{"formula": "GePb₂Sn", "sg": "P4̄m2, tetragonal", "xc": "DFT (LDA)", "elastic constant C13 [GPa]": 33.73, "elastic constant C33 [GPa]": 56.69, "elastic constant C44 [GPa]": 22.05, "Poisson's ratio (Hill average)": 0.320, "longitudinal speed of sound in a polycrystal [km/s]": 2.963, "transverse speed of sound in a polycrystal [km/s]": 1.525}
{"formula": "ZnSiN2", "sg": "R3m", "xc": "PBE+D3(BJ)", "elastic constant C13 [GPa]": 91.68, "elastic constant C33 [GPa]": 369.6, "elastic constant C44 [GPa]": 75.03}
{"formula": "C₅Si₄Ti", "sg": "R3m, rhombohedral", "xc": "GFN1-xTB (tight binding)", "elastic constant C13 [GPa]": 95.95, "elastic constant C33 [GPa]": 354.1, "elastic constant C44 [GPa]": 68.45, "Poisson's ratio (Hill average)": 0.282, "longitudinal speed of sound in a polycrystal [km/s]": 9.982, "transverse speed of sound in a polycrystal [km/s]": 5.497}
{"formula": "As₂B₄PSb", "sg": "P4̄2m, tetragonal", "xc": "DFT-PBE", "elastic constant C13 [GPa]": 65.02, "elastic constant C33 [GPa]": 250.3, "elastic constant C44 [GPa]": 135.2, "Poisson's ratio (Hill average)": 0.149, "Vickers hardness (empirical estimate) [GPa]": 17.58, "longitudinal speed of sound in a polycrystal [km/s]": 7.529}
{"formula": "Al₅As₂P₃", "sg": "I4̄m2, tetragonal", "xc": "DFT-PBEsol", "elastic constant C13 [GPa]": 61.35, "elastic constant C33 [GPa]": 118.6, "elastic constant C44 [GPa]": 55.82, "Poisson's ratio (Hill average)": 0.274, "Vickers hardness (empirical estimate) [GPa]": 6.515, "longitudinal speed of sound in a polycrystal [km/s]": 6.869}
{"formula": "Al₂O₆SrZr", "sg": "P4/mmm, tetragonal", "xc": "DFT-PBEsol", "elastic constant C13 [GPa]": 111.0, "elastic constant C33 [GPa]": 378.8, "elastic constant C44 [GPa]": 148.5, "Poisson's ratio (Hill average)": 0.219, "longitudinal speed of sound in a polycrystal [km/s]": 8.485, "transverse speed of sound in a polycrystal [km/s]": 5.088}
{"formula": "Mg₂N₄SiSn", "sg": "I4̄, tetragonal", "xc": "DFT-PBE", "elastic constant C13 [GPa]": 121.4, "elastic constant C33 [GPa]": 182.2, "elastic constant C44 [GPa]": 121.4, "Poisson's ratio (Hill average)": 0.272, "longitudinal speed of sound in a polycrystal [km/s]": 7.680, "transverse speed of sound in a polycrystal [km/s]": 4.296}
{"formula": "Ge₂Sc₂Te₅", "sg": "P3̄m1, trigonal", "xc": "rVV10", "elastic constant C13 [GPa]": 20.44, "elastic constant C33 [GPa]": 54.78, "elastic constant C44 [GPa]": 16.91}
{"formula": "ClI₃Li₄", "sg": "P3m1, trigonal", "xc": "DFT (LDA)", "elastic constant C13 [GPa]": 11.89, "elastic constant C33 [GPa]": 23.04, "elastic constant C44 [GPa]": 7.99, "Poisson's ratio (Hill average)": 0.367}
{"formula": "CaO₂Sr", "sg": "P6̄m2, hexagonal", "xc": "DFT-PBEsol", "elastic constant C13 [GPa]": 33.43, "elastic constant C33 [GPa]": 270.1, "elastic constant C44 [GPa]": 36.65}
{"formula": "Cl₂CsNa", "sg": "R3̄m, rhombohedral", "xc": "DFT-PBE", "elastic constant C13 [GPa]": 11.91, "elastic constant C33 [GPa]": 30.59, "elastic constant C44 [GPa]": 10.76}
{"formula": "Ca₂FeO₆Ti", "sg": "P4/mmm, tetragonal", "xc": "DFT-PBEsol", "elastic constant C13 [GPa]": 104.8, "elastic constant C33 [GPa]": 357.6, "elastic constant C44 [GPa]": 96.39, "largest spin moment on one atom [μB]": 2.474, "Poisson's ratio (Hill average)": 0.259, "longitudinal speed of sound in a polycrystal [km/s]": 8.645}
{"formula": "α-Hf", "xc": "DFT-PBE", "elastic constant C13 [GPa]": 68.77, "elastic constant C33 [GPa]": 197.5, "elastic constant C44 [GPa]": 53.73, "Poisson's ratio (Hill average)": 0.281, "longitudinal speed of sound in a polycrystal [km/s]": 3.723, "transverse speed of sound in a polycrystal [km/s]": 2.053, "lab value": "C13 66.1 GPa (single crystal, 298 K), C33 196.9 GPa (single crystal, 298 K), C44 55.7 GPa (hexagonal, single crystal, 293 K), Poisson's ratio 0.3 (97.0 wt% Hf, 2.8 wt% Zr), longitudinal speed of sound 3840 m/s (polycrystal), transverse speed of sound 2000 m/s, or 2 km/s (hcp)"}
{"formula": "NiAs-type AsTi", "case": "NiAs-type input structure", "xc": "DFT (LDA)", "elastic constant C13 [GPa]": 123.8, "elastic constant C33 [GPa]": 224.3, "elastic constant C44 [GPa]": 135.0, "Poisson's ratio (Hill average)": 0.273, "longitudinal speed of sound in a polycrystal [km/s]": 6.176, "transverse speed of sound in a polycrystal [km/s]": 3.452}
{"formula": "InTi", "sg": "P4/mmm, tetragonal", "xc": "DFT-r2SCAN", "elastic constant C13 [GPa]": 76.24, "elastic constant C33 [GPa]": 155.2, "elastic constant C44 [GPa]": 86.78, "Poisson's ratio (Hill average)": 0.255, "longitudinal speed of sound in a polycrystal [km/s]": 5.155, "transverse speed of sound in a polycrystal [km/s]": 2.957}
{"formula": "CuO", "sg": "P42/mmc", "xc": "DFT-r2SCAN", "elastic constant C13 [GPa]": 139.4, "elastic constant C33 [GPa]": 383.9, "elastic constant C44 [GPa]": 8.23, "Poisson's ratio (Hill average)": 0.435, "longitudinal speed of sound in a polycrystal [km/s]": 5.649, "transverse speed of sound in a polycrystal [km/s]": 1.918, "lab value": "CuO (C2/c): Poisson's ratio 0.31 (polycrystal, measured elastic data extrapolated to full density)"}
{"formula": "Zn4S3Te", "sg": "P3m1", "xc": "PBEsol+D3", "elastic constant C13 [GPa]": 52.31, "elastic constant C33 [GPa]": 143.7, "elastic constant C44 [GPa]": 19.76, "Poisson's ratio (Hill average)": 0.349, "longitudinal speed of sound in a polycrystal [km/s]": 4.794, "transverse speed of sound in a polycrystal [km/s]": 2.309}
{"formula": "AgCd", "sg": "P6̄m2, hexagonal", "xc": "revPBE", "elastic constant C13 [GPa]": 49.65, "elastic constant C33 [GPa]": 129.5, "elastic constant C44 [GPa]": 26.52, "Poisson's ratio (Hill average)": 0.351, "longitudinal speed of sound in a polycrystal [km/s]": 3.314, "transverse speed of sound in a polycrystal [km/s]": 1.587}
{"formula": "CCu₂N₂", "sg": "I4/mmm, tetragonal", "xc": "WC", "elastic constant C13 [GPa]": 110.7, "elastic constant C33 [GPa]": 230.4, "elastic constant C44 [GPa]": 16.69, "Poisson's ratio (Hill average)": 0.401, "longitudinal speed of sound in a polycrystal [km/s]": 5.682, "transverse speed of sound in a polycrystal [km/s]": 2.306}
{"formula": "Ga₂InO₆Sc", "sg": "P3̄m1, trigonal", "xc": "DFT-PBEsol", "elastic constant C13 [GPa]": 139.3, "elastic constant C33 [GPa]": 276.4, "elastic constant C44 [GPa]": 98.38, "Poisson's ratio (Hill average)": 0.315, "longitudinal speed of sound in a polycrystal [km/s]": 7.158, "transverse speed of sound in a polycrystal [km/s]": 3.719}
{"formula": "InN₂Y", "sg": "P4/nmm, tetragonal", "xc": "DFT-PBE", "elastic constant C13 [GPa]": 109.5, "elastic constant C33 [GPa]": 280.6, "elastic constant C44 [GPa]": 112.4, "Poisson's ratio (Hill average)": 0.236, "longitudinal speed of sound in a polycrystal [km/s]": 6.433, "transverse speed of sound in a polycrystal [km/s]": 3.780}
{"formula": "GeSi11", "sg": "R3", "xc": "DFT-r2SCAN", "elastic constant C13 [GPa]": 34.35, "elastic constant C33 [GPa]": 223.0, "elastic constant C44 [GPa]": 53.15}
{"formula": "LiZn₂", "sg": "P6/mmm, hexagonal", "xc": "DFT-PBEsol", "elastic constant C13 [GPa]": 16.50, "elastic constant C33 [GPa]": 112.6, "elastic constant C44 [GPa]": 17.40, "Poisson's ratio (Hill average)": 0.263, "longitudinal speed of sound in a polycrystal [km/s]": 4.378, "transverse speed of sound in a polycrystal [km/s]": 2.484}
{"formula": "C₄Si₃Ti", "sg": "P4̄m2, tetragonal", "xc": "GFN1-xTB (tight binding)", "elastic constant C13 [GPa]": 133.3, "elastic constant C33 [GPa]": 259.0, "elastic constant C44 [GPa]": 83.76, "Poisson's ratio (Hill average)": 0.299, "longitudinal speed of sound in a polycrystal [km/s]": 9.513, "transverse speed of sound in a polycrystal [km/s]": 5.092}